Computed values

Within GGA-PBEsol, FeCo4Sn5 (space group P4/mmm) (on the lattice of FeCo4Al5) is found to have a computed band gap of 0.00 eV.
Al2AsGaP2 (space group No. 44) was studied in rSCAN, where its computed band gap equals 1.78 eV.
Within N12-SX, CdPb2SnTe4 (space group No. 160) (R3m-type order, 30% pairs of dissimilar atoms) is found to have a computed band gap of 0.50 eV.
TiWAlC (space group P-3m1) was studied in WC, where its computed band gap equals 0.00 eV.
Fr3CuAg2Bi2 (space group C2/m) (C2/m order with 67% unlike pairs) was studied in r²SCAN, where its computed band gap equals 1.31 eV.
Within M08-SO, MoO3-II (uniaxial strain ε = +1.5% along [100]) is found to have a computed band gap of 6.69 eV. In experiments on unstrained MoO3 (Pnma), the band gap is 2.8 eV (powder, diffuse reflectance).
Zn3FeS4 (space group I-42m) was studied in GGA-PBEsol, where its computed band gap equals 0.00 eV.
murdochite-type Mg6MnO8 (uniaxial strain ε = +1% along [001]) was studied in PBE0-1/3, where its computed band gap equals 5.77 eV.
Ag7AuCa2P4 (space group No. 6) (biaxially strained by +2.4% in the (001) plane, cell otherwise fixed) was studied in DFT-LDA, where its computed band gap equals 0.00 eV.
AgIMg2O6 (space group No. 146) was studied in HSE, where its computed band gap equals 2.20 eV.
Within evGW0@r2SCAN, CdCsF6NiRb (space group No. 216) (AFM stacking of FM (111) layers) is found to have a computed band gap of 6.54 eV.
AuNiSn6 (space group No. 148) was studied in AM05, where its computed band gap equals 0.00 eV.
Co15FeNi4 (space group No. 123) (under 7.5 GPa) was studied in GGA-PBEsol, where its computed band gap equals 0.00 eV.
Within HSE, Nb2Sn3Te10 (space group No. 164) is found to have a computed band gap of 0.00 eV.
Within r²SCAN, Ba6GaIn3Zn2 (space group No. 71) is found to have a computed band gap of 0.00 eV.
C7H9N (space group No. 15) (under 1.5 GPa) was studied in HSE06+D3, where its computed band gap equals 4.63 eV.